Computed values

Calculations on SrMgC<sub>2</sub>O<sub>6</sub> in R-3 ((0001) plane strained biaxially by -2%) with r2SCAN+D3(BJ) yield a cell volume per atom of 11.2 Å3/atom. Calculations on SrIrCoB2 in I-4m2 with MACE-MPA-0 (machine-learned potential) (remark: without LO-TO splitting) yield a highest optical phonon frequency at Γ of 593 cm-1. Calculations on MgNi2Zn3 in P6/mmm with GGA-PBEsol yield a cell volume per atom of 14.0 Å3/atom. Calculations on TiO<sub>2</sub>(B) in C2/m (under +0.75% shear between [001] and [010]) with HSE yield a calculated lowest direct bandgap of 4.582 eV. When unstrained TiO2 (anatase, I41/amd) is measured, the smallest direct gap is 3.98 eV (experiment quoted from earlier work). Calculations on RbKLi<sub>2</sub>Se<sub>2</sub> in P4mm with LDA yield an elastic modulus C<sub>13</sub> of 19.71 GPa, an elastic modulus C<sub>33</sub> of 42.00 GPa, an elastic modulus C<sub>44</sub> of 12.03 GPa, a Poisson's ratio (Voigt–Reuss–Hill average) of 0.264, an aggregate compressional wave velocity V<sub>P</sub> of 3.780 km/s and an aggregate shear-wave velocity V<sub>S</sub> of 2.141 km/s. Calculations on ZrNi2Si2 in I4/mmm (+1.5% uniaxial strain along [001]) with HSE yield a density of electronic states g(E) within roughly 0.2 eV on either side of the Fermi level of 0.378 states/eV per atom, a strain energy of 1.567 meV atom⁻¹ and an applied uniaxial stress (σ > 0 for tension) of 2.563 GPa. Calculations on CaAgGa<sub>2</sub>Si in Imm2 (in the CaCuGa<sub>2</sub>Si lattice) with r²SCAN yield an electrical resistivity at 300 K of 12.2 μΩ·cm. Calculations on Al<sub>3</sub>Rh<sub>3</sub>NiPd<sub>2</sub>Zn<sub>3</sub> in Imm2 with HISS yield a density of electronic states g(E) within roughly 0.4 eV on either side of the Fermi level of 0.274 states/eV per atom.